ordered In0.6Ga0.4P0.4Sb0.6 [#160]
functional: r2SCAN+D4
heat of formation: -0.19 eV/atom

La4Ni2Zn2BC [#139]
functional: GGA-PBEsol
heat of formation: -0.19 eV/atom

ordered CdS0.4Te0.6 [#44]
functional: MS1
remark: doubtful: it includes the strain energy of another functional's geometry
heat of formation: -0.50 eV/atom

MgPb3S4 [#12]
functional: GAM
heat of formation: -0.53 eV/atom

ScIn2S4 [#74]
functional: SG4
heat of formation: -0.94 eV/atom

Sn2Sb2Se5 [#8]
functional: r²SCAN
heat of formation: -0.30 eV/atom
experiment: Sn2Sb2Se5 (phase not stated): formation enthalpy = -338.6 kJ/mol (298 K, EMF)

NaInTe2 [#115]
functional: PBEsol+D3(BJ)
heat of formation: -0.42 eV/atom

Bi2O2S (bismuth oxysulfide) [#58]
functional: OFR2
heat of formation: -1.05 eV/atom

ordered CuGa0.5Al0.5S1.5Se0.5 [#1]
functional: HSE06
heat of formation: -0.82 eV/atom

RbLiBr2 [R-3m]
functional: r2SCAN+SOC
heat of formation: -1.88 eV/atom

MgZn2SSeTe [#1]
functional: rMS-RPBEl
remark: doubtful: it includes the strain energy of another functional's geometry
heat of formation: -0.74 eV/atom

Zr2Zn [#194]
functional: GGA-PBEsol
heat of formation: -0.15 eV/atom

IrSi (iridium monosilicide) [#129]
functional: r²SCAN
heat of formation: -0.47 eV/atom
experiment: IrSi (Pnma): formation enthalpy = -128.8 kJ/mol (powder, high-temperature direct synthesis calorimetry)

KBr2 [#12]
functional: mBEEF
heat of formation: -1.43 eV/atom

VWS3Se [#156]
functional: LDA
heat of formation: -0.95 eV/atom

ordered Cd0.5Zn0.5SiSb0.5P1.5 [#1]
functional: r2SCAN+SOC
heat of formation: -0.21 eV/atom

MnCo2In3 [Cmmm]
functional: GGA-PBEsol
heat of formation: 0.05 eV/atom

ordered Cd0.5Zn0.5S0.875Se0.125 [#156]
functional: PET-OMat-S (machine-learned potential)
heat of formation: -0.69 eV/atom

V4InSnC2 [#187]
functional: LDA
heat of formation: -0.44 eV/atom

kawazulite (Te2Bi2Se)
functional: SCAN
remark: doubtful: it includes the strain energy of another functional's geometry
heat of formation: -0.23 eV/atom
experiment: formation enthalpy = -112 kJ/mol

W4AuSnC2 [P-6m2]
functional: PET-OMAD-S (machine-learned potential)
heat of formation: 0.16 eV/atom

HgCd2S2Se [Imm2]
functional: r²SCAN
heat of formation: -0.59 eV/atom

ordered InP0.5As0.25Sb0.25 [#111]
functional: GGA-PBEsol
heat of formation: -0.13 eV/atom

LaSi2 [P6/mmm]
functional: r²SCAN
heat of formation: -0.67 eV/atom
experiment: LaSi2 (I41/amd): formation enthalpy = -44.4 kcal/mol (298 K)

Sr4ZnAl [#123]
functional: PET-OMat-S (machine-learned potential)
heat of formation: -0.11 eV/atom

Ba2ScSnO6 [#225]
functional: HSE06
remark: doubtful: it includes the strain energy of another functional's geometry
heat of formation: -2.52 eV/atom

ordered Hf0.5Zr1.5GeN [#156]
functional: mBEEF
heat of formation: -1.23 eV/atom

Ti3Pt [#194]
functional: GGA-PBEsol
heat of formation: -0.50 eV/atom

Ba2ZnO2Br2 [#12]
functional: TPSS
remark: doubtful: it includes the strain energy of another functional's geometry
heat of formation: -2.24 eV/atom

Ba4TlIn3Sb4 [#8]
functional: r²SCAN
heat of formation: -0.86 eV/atom

InAl4Sb5 [Imm2]
functional: PET-OMat-S (machine-learned potential)
heat of formation: -0.13 eV/atom

W3Ge [#223]
functional: HSE06
heat of formation: 0.17 eV/atom